Simulation summary

At the the RPA on formation and cohesion (on r2SCAN's orbitals) level, TlMgF3 in Pm-3m shows a RPA formation energy of -3.03 eV atom⁻¹ and a cohesive energy E_coh from ACFDT-RPA of 4.18 eV atom⁻¹.

At the the RPA on formation and cohesion (on r2SCAN's orbitals) level, B1 YN shows a RPA formation energy of -1.92 eV atom⁻¹ and a cohesive energy E_coh from ACFDT-RPA of 6.44 eV atom⁻¹. Experiment gives it a formation enthalpy of -71.5 kcal/mol, or -1.55 eV/atom (fcc, 298 K) and a cohesive energy of 1197 kJ/mol (heats of formation).

According to the RPA on formation and cohesion (on r2SCAN's orbitals), Ti3ZnO in Pm-3m (remark: from hcp Ti) has a RPA formation energy of -1.16 eV atom⁻¹.

According to the RPA on formation and cohesion (on r2SCAN's orbitals), chalcopyrite CuGaS2 in I-42d has a RPA formation energy of -0.74 eV atom⁻¹ and a cohesive energy E_coh from ACFDT-RPA of 3.60 eV atom⁻¹.

According to the RPA on formation and cohesion (on r2SCAN's orbitals), AlAsO4 in I-4 (remark: from grey As) has a RPA formation energy of -2.27 eV atom⁻¹. In the lab, AlAsO4 (P3121) shows a formation enthalpy of -1431.1 kJ/mol (298.15 K).

At the the RPA on formation and cohesion (on r2SCAN's orbitals) level, LaCuNb2O7 in P4/mmm shows a RPA formation energy of -2.70 eV atom⁻¹.

At the the RPA on formation and cohesion (on r2SCAN's orbitals) level, Mg2Si5N8 in Cc shows a RPA formation energy of -1.20 eV atom⁻¹ and a cohesive energy E_coh from ACFDT-RPA of 5.42 eV atom⁻¹.

According to the RPA on formation and cohesion (on r2SCAN's orbitals), Fe4CoGa in P4/mmm (remark: from ferromagnetic hcp Co) has a RPA formation energy of -0.093 eV atom⁻¹.

At the the RPA on formation and cohesion (on r2SCAN's orbitals) level, Ag2Cr2O7 in P-1 shows a RPA formation energy of -1.24 eV atom⁻¹ and a cohesive energy E_coh from ACFDT-RPA of 3.96 eV atom⁻¹. Measurements on it find a formation enthalpy of -1218 kJ/mol (298 K).

At the the RPA on formation and cohesion (on r2SCAN's orbitals) level, Mg2Si2AsP3 in C2 (remark: from grey As) shows a RPA formation energy of -0.50 eV atom⁻¹.

At the the RPA on formation and cohesion (on r2SCAN's orbitals) level, CrB-type NbB in Cmcm shows a RPA formation energy of -0.84 eV atom⁻¹ and a cohesive energy E_coh from ACFDT-RPA of 7.12 eV atom⁻¹.

According to the RPA on formation and cohesion (on r2SCAN's orbitals), CoGa2 in P4/mmm (remark: from ferromagnetic hcp Co) has a RPA formation energy of -0.256 eV atom⁻¹.

At the the RPA on formation and cohesion (on r2SCAN's orbitals) level, zinc-blende AlP in F-43m shows a RPA formation energy of -0.82 eV atom⁻¹ and a cohesive energy E_coh from ACFDT-RPA of 4.10 eV atom⁻¹. Measurements on AlP (F-43m) find a formation enthalpy of -166.5 kJ/mol (single crystal, 298 K) and a cohesive energy of 4.31 eV per atom (with the zero-point energy taken out).

According to the RPA on formation and cohesion (on r2SCAN's orbitals), LaPd2Ga2 in P4/nmm has a RPA formation energy of -0.842 eV atom⁻¹.

According to the RPA on formation and cohesion (on r2SCAN's orbitals), rocksalt LaTe in Fm-3m has a RPA formation energy of -1.68 eV atom⁻¹. As measured, LaTe (Fm-3m) has a formation enthalpy of -279.2 kJ/mol (298 K, Knudsen effusion mass spectrometry).

According to the RPA on formation and cohesion (on r2SCAN's orbitals), TiFe5 in P-3m1 (remark: from hcp Ti) has a RPA formation energy of -0.048 eV atom⁻¹.